DFT results

orthorhombic lithium orthoniobate (Pmn2<sub>1</sub>, No. 31), neutral O interstitial, cell size N<sub>atoms</sub> = 32 | r2SCAN | calculated largest E<sub>g</sub> near the Fermi energy: 4.601 eV | calculated highest occupied to lowest unoccupied eigenvalue gap: 4.601 eV
monoclinic Y<sub>6</sub>SiTe<sub>3</sub>Se<sub>2</sub> (C2/m, No. 12) | r2SCAN+SOC | DOS within ~0.4 eV of E<sub>F</sub>: 0.393 states/eV per atom
TiVO4 (Pmc21), (010) surface, 8.7 Å film | BEEF-vdW | DOS within ~0.2 eV of E<sub>F</sub>: 0.143 states/eV per atom | spin polarization around the Fermi energy: 99.98 % | maximum local spin moment: 0.969 Bohr magnetons
orthorhombic Ti<sub>6</sub>NbBi (Amm2, No. 38) | PET-OMat-S (machine-learned potential) | heat of formation: -0.03 eV atom⁻¹
cubic VRuCoGa (F-43m, No. 216) | MACE-MPA-0 (machine-learned potential) | heat of formation: -0.37 eV atom⁻¹
Bi2SSeTe (C2/m) | HSE06+D3(BJ) | calculated energy band gap: 0.58 eV
monoclinic In<sub>3</sub>Ga<sub>5</sub>Se<sub>4</sub>S<sub>4</sub> (Pm, No. 6) | HISS | calculated min. direct gap: 2.117 eV | harmonic mean of the directional hole effective masses: 0.395 m0
(100) tetragonal Pt<sub>2</sub>CuIn surface (I4/mmm, No. 139), 4.0 Å thick | HSE12s (remark: doubtful: it includes the strain energy of another functional's geometry) | surface energy σ: 1.59 J m⁻²
MoNCl3 (P-1), neutral Cl vacancy (site 4 of 6), 40-atom cell, from the pure elements | HSE06 (remark: doubtful: it includes the strain energy of another functional's geometry) | energy of formation: 1.37 eV
(11-20) rhombohedral MgPbS<sub>2</sub> surface (R-3m, No. 166), 9.7 Å thick | LDA | E<sub>vac</sub> − E<sub>CBM</sub>: 4.01 eV
orthorhombic AuSb (Pnma, No. 62) | PBEsol | heat of formation: -0.06 eV atom⁻¹
trigonal CoAg (P-3m1, No. 164), Cd replacing Ag (site 3 of 3), with 16.7% cadmium | PBEsol | DOS within ~0.4 eV of E<sub>F</sub>: 0.837 states/eV per atom | spin polarization around the Fermi energy: -58.06 % | net spin magnetisation per cell: 9.628 Bohr magnetons | maximum local spin moment: 1.732 Bohr magnetons
(001) monoclinic MgFeF<sub>4</sub> surface (C2/c, No. 15), 5.3 Å thick | r2SCAN | average nearest-neighbor distance: 1.960 Å | extent of the slab's atomic coordinates along the surface normal: 4.822 Å | separation of the closest pair of atoms: 1.904 Å
BiSb3Se4Te2 (Cm), Cl substituting for Se (site 2 of 4), 1 in 12 | HSE06+D3(BJ) | calculated largest E<sub>g</sub> near the Fermi energy: 0.649 eV | calculated highest occupied to lowest unoccupied eigenvalue gap: 0.000 eV
(11-20) hexagonal BaPtBi surface (P6<sub>3</sub>/mmc, No. 194), 4.7 Å thick | PBEsol | workfunction: 3.56 eV
hexagonal VCrIr<sub>6</sub> (P-6m2, No. 187), Co replacing Ir (site 2 of 2), 1/18 substitution | r2SCAN+rVV10 | DOS within ~0.4 eV of E<sub>F</sub>: 0.636 states/eV per atom
rock salt magnesium selenide, Mn replacing Mg, 1/27 substitution | SCAN (remark: doubtful: it includes the strain energy of another functional's geometry) | energy of substitution: 1.27 eV
monoclinic Ca<sub>3</sub>Ag<sub>8</sub>Ga (Cm, No. 8), neutral missing Ca atom (next to 12 Ag, 3 Ca and 1 Ga), 36-atom host supercell, chemical potentials taken from the elemental phases | PET-OMAD-S (machine-learned potential) | energy of formation: 1.79 eV
monoclinic Cd<sub>2</sub>Hg<sub>3</sub>STe<sub>4</sub> (Cm, No. 8), neutral missing Cd atom (next to 3 S and 1 Te), 30-atom host supercell, chemical potentials taken from the elemental phases | r2SCAN+D3(BJ)-ATM (remark: doubtful) | energy of formation: 2.69 eV
PdAu6 (P4/mmm), neutral Pd interstitial, 28-atom cell, Au-rich | r2SCAN+D3(BJ)-ATM | energy of formation: -0.74 eV
(110) monoclinic YHOSe surface (P2<sub>1</sub>/m, No. 11), 12.5 Å thick | HISS | ionisation energy: 4.48 eV
beta-cristobalite SiO2 (I-42d), Na substituting for Si, 1 in 16 | PBEsol | net spin magnetisation per cell: 3 Bohr magnetons | maximum local spin moment: 0.465 Bohr magnetons
(001) monoclinic TaNb<sub>2</sub>W<sub>8</sub> surface (C2/m, No. 12), 20.6 Å thick | HSE06 | DOS within ~0.2 eV of E<sub>F</sub>: 0.436 states/eV per atom
La2CSe (R-3m) | HSE06 | mean atomic volume: 24.6 Å³ per atom
monoclinic Ag<sub>2</sub>HgGeSSe<sub>3</sub> (Cm, No. 8), Bi replacing Ge, 1/4 substitution | PBEsol | energy of substitution: 0.98 eV
SnGe3Se3Te (R3m), (11-20) surface, 4.0 Å film | r2SCAN | ionisation energy: 5.05 eV
(010) monoclinic yttrium niobate surface (P2/c, No. 13), 5.4 Å thick | HSE06 | calculated energy band gap: 5.52 eV [observed: bulk YNbO4 (monoclinic fergusonite, C2/c): band gap 4.56 eV (powder, 300 K, diffuse reflectance)]
cubic Ba<sub>2</sub>LuWO<sub>6</sub> (Fm-3m, No. 225) | N12 | DOS within ~0.2 eV of E<sub>F</sub>: 0.322 states/eV per atom
orthorhombic HfZr<sub>5</sub>In<sub>6</sub> (Immm, No. 71), Nb replacing Zr (site 3 of 3), 1/15 substitution | PET-OMat-S (machine-learned potential) | energy of substitution: 0.69 eV
HfZr2 (P-62m), Ta substituting for Zr (next to 6 Hf and 6 Zr), 25% Ta | r2SCAN | lattice parameter a: 5.488 Å | unit-cell parameter c: 5.082 Å | average distance from the impurity site to the 12 nearest atoms: 3.127 Å | relative change in mean atomic volume: -4.426 %
orthorhombic Nb<sub>6</sub>Mo<sub>5</sub>Mn (Immm, No. 71) | vdW-DF3-opt1 | DOS within ~0.4 eV of E<sub>F</sub>: 0.691 states/eV per atom
cubic neptunium monoxide (Fm-3m, No. 225) | r2SCAN | magnetic moment: 1.85 μB/atom